compound & symmetry & theory & result & measured \\
\hline
hexagonal antiperovskite Cs3AuO & P63/mmc & GGA-PBE & volume 41 Å³/atom & volume = 37.49 Å³/atom (diffraction) \\
RhO2 & P42/mnm & r²SCAN & spin polarisation of a current along its best direction 0.0 %; largest altermagnetic splitting 0.00 eV; mean altermagnetic splitting 0.000 eV & - \\
BaInGeH & P3m1 & r²SCAN & density 5.65 g/cm³; energy above competing phases -31 meV/atom; cohesive energy 3.24 eV/atom & - \\
AgO$_{2}$ & Pa-3 & GGA-PBE & volume 13 Å³/atom & - \\
RbBi$_{2}$F$_{7}$ & C2 & r²SCAN & electronic permittivity by r2SCAN 2.73 & - \\
(H$_{3}$O)Br·H$_{2}$O & Pmc2$_{1}$ & r2SCAN+rVV10 & calculated band gap 4.8 eV & - \\
Pb$_{3}$InTe$_{4}$ & Fm-3m & r2SCAN+rVV10 & shear modulus 23 GPa; Young's modulus 58 GPa & - \\
cubic silicon diphosphide & - & GGA-PBE & bulk modulus 110 GPa & SiP2 (phase not stated): bulk modulus = 128.4 GPa (298 K) \\